WC predicts that ordered Cd0.75Zn0.25S0.25Se0.75 (space group #156) has a cell volume per atom of 25.8 Å³ per atom. Measurements on CO2 (Pa-3) find a volume of 14.82 Å³/atom (150 K, diffraction). HSE06+D3 gives carbon dioxide (space group #62) (remark: doubtful: two programs disagree under rVV10) a cell volume per atom of 15.3 Å³ per atom. SOGGA gives Mg3Pd4Ga2 (space group P-3m1) (+1.2% biaxial strain in the (0001) plane) a cell volume per atom of 15.3 Å³ per atom. r²SCAN gives PbGeAs2 (space group I-42d) (at 1 GPa) a cell volume per atom of 25.8 Å³ per atom. Experiment gives C8H6N2O2S4 (P-1) at ambient pressure a volume of 12.81 Å³/atom (298 K, diffraction). rVV10 gives C8H6N2O2S4 (space group P-1) (at 4 GPa) a cell volume per atom of 10.4 Å³ per atom. PBEsol predicts that MnGeF6 (space group #2) has a cell volume per atom of 13.3 Å³ per atom. PBEsol gives Mg6SiGe3 (space group Amm2) a cell volume per atom of 19.6 Å³ per atom. optB88-vdW predicts that CaZn2O3 (space group #71) has a cell volume per atom of 11.7 Å³ per atom. r²SCAN predicts that TiPt2Al (space group Fm-3m) has a cell volume per atom of 15.2 Å³ per atom. As measured, NaCl (Fm-3m) has a volume of 22.42 Å³/atom (295 K, diffraction). PBEsol gives sodium chloride a cell volume per atom of 21.9 Å³ per atom. r²SCAN predicts that SrAl2As2 (space group #166) has a cell volume per atom of 24.8 Å³ per atom. PBEsol predicts that Hf3CN2 (space group C2/m) (C2/m order with 50% unlike pairs) has a cell volume per atom of 11.6 Å³ per atom. r²SCAN+D3(BJ) predicts that SnV2S2Se4 (space group #12) has a cell volume per atom of 20.6 Å³ per atom. r²SCAN gives Ti2PtCuAl2 (space group #187) a cell volume per atom of 14.9 Å³ per atom. As measured, LuPO4 (I41/amd) has a volume of 11.44 Å³/atom (298 K, diffraction). MACE-MPA-0+D3(BJ) (machine-learned potential) gives zircon-type lutetium phosphate a cell volume per atom of 11.4 Å³ per atom. optB88-vdW gives NbAu (space group P4/mmm) (+2% biaxial strain in the (001) plane) a cell volume per atom of 17.9 Å³ per atom. Measurements on Ge (Fd-3m) find a volume of 22.64 Å³/atom (298 K, diffraction). PBEsol predicts that 4H-germanium has a cell volume per atom of 23.0 Å³ per atom. r²SCAN predicts that LuIn2 (space group P6/mmm) has a cell volume per atom of 24.1 Å³ per atom. r²SCAN gives Ta3W3Mo2 (space group #71) (-2.4% uniaxial strain along [001]) a cell volume per atom of 16.4 Å³ per atom. Experimentally, unstrained Nb5Te4 (I4/m) has a volume of 21.63 Å³/atom (diffraction). PET-OMAD-S (machine-learned potential) predicts that Nb5Te4 (space group I4/m) (-1% biaxial strain in the (001) plane) has a cell volume per atom of 21.1 Å³ per atom. r²SCAN gives TcCuF6 (space group R-3) (-1.5% biaxial strain in the (0001) plane) a cell volume per atom of 11.9 Å³ per atom. MACE-MPA-0 (machine-learned potential) predicts that Mg2VO3 (space group Immm) has a cell volume per atom of 10.3 Å³ per atom. r²SCAN predicts that InGaSe2 (space group P4/mmm) has a cell volume per atom of 23.0 Å³ per atom. As measured, Hf (P63/mmc) has a volume of 22.38 Å³/atom (diffraction). r²SCAN gives hcp hafnium (remark: doubtful) a cell volume per atom of 22.2 Å³ per atom. r²SCAN gives ZrNiSi3 (space group #65) a cell volume per atom of 14.9 Å³ per atom. PET-OMAD-S (machine-learned potential) gives ordered PbS0.25Se0.5Te0.25 (space group #74) (Imma order with 62% unlike pairs) a cell volume per atom of 29.2 Å³ per atom. r²SCAN predicts that BaNa2GeSSe3 (space group #35) has a cell volume per atom of 26.8 Å³ per atom. r²SCAN predicts that Mg3WPd12 (space group #123) has a cell volume per atom of 15.1 Å³ per atom. r²SCAN+rVV10 predicts that YNiCu (space group #51) (+1% biaxial strain in the (100) plane) has a cell volume per atom of 17.6 Å³ per atom. vdW-DF-cx predicts that TiNbSb (space group P4/nmm) has a cell volume per atom of 18.5 Å³ per atom. HSE06 predicts that W5Co (space group Cmmm) (remark: doubtful) has a cell volume per atom of 15.2 Å³ per atom. HSE06 predicts that MnPd8 (space group #139) has a cell volume per atom of 15.0 Å³ per atom.